Al3MgNi12 (space group P4/mmm, #123)
functional: r²SCAN
mean atomic volume: 11.2 Å³/atom

Al5Co2 (space group P63/mmc, #194)
functional: r²SCAN
square root of the Fermi-surface average of v_F²: 4.68 10⁵ m/s
ωp,a: 2.47 eV
plasma frequency for light polarized along b: 2.47 eV
c-axis plasma frequency: 1.77 eV

O12Tl6W (01-12) surface (space group R-3, #148)
functional: r2SCAN+rVV10
E_surf: 0.90 J m⁻²

Cd2P2Se6 (space group R-3)
functional: r2SCAN+rVV10
incompressibility: 28 GPa

Fe3Pt (space group Fm-3m, #225)
functional: r²SCAN
average formation energy E_f for a vacancy set: 1.19 eV

Hf2Ge (space group P-62m)
functional: r²SCAN
mean atomic volume: 19.4 Å³/atom

MnPt2Ta (space group I4/mmm, #139)
functional: r²SCAN
magnetic moment per atom: 0.00 μB per atom

B4Se7Sr (010) surface (space group Pmn21, #31)
functional: r²SCAN
E_surf: 0.36 J m⁻²

In36Se18TcTe17 (space group P3m1, #156)
functional: r2SCAN+rVV10
ΔEf: -0.47 eV per atom

Cu8Ge4Mg4NTe15 (110) surface (space group Cm, #8)
functional: r²SCAN
E_surf: 0.36 J m⁻²

hexagonal bismuth(III) phosphate (space group P3121, #152)
functional: r2SCAN+rVV10
incompressibility: 69 GPa
lab value: BiPO4 (monazite-type monoclinic (phase II), P21/c): bulk modulus 101 GPa (300 K, high-pressure powder XRD)

MgOY2 (space group R-3m, #166)
functional: HSE
computed energy gap: 0.00 eV

InNaSe2 (21-34) surface (space group R-3m, #166)
functional: r²SCAN
E_surf: 0.37 J m⁻²

NV2Zr (001) surface (space group P4/nmm, #129)
functional: RPBE
N adsorption energy (RPBE): 1.36 eV

sodium gallate (NaGaO2) (space group Pna21, #33)
functional: r2SCAN+rVV10
crystal density: 4.00 g/cm3
energy above the convex hull of competing phases: 10 meV atom⁻¹
cohesive energy per atom: 4.56 eV per atom
lab value: density 3.91 g/cm³ (β-NaFeO2 type)

Te5Ti (space group Cmcm, #63)
functional: r2SCAN+D3
mean atomic volume: 31.8 Å³/atom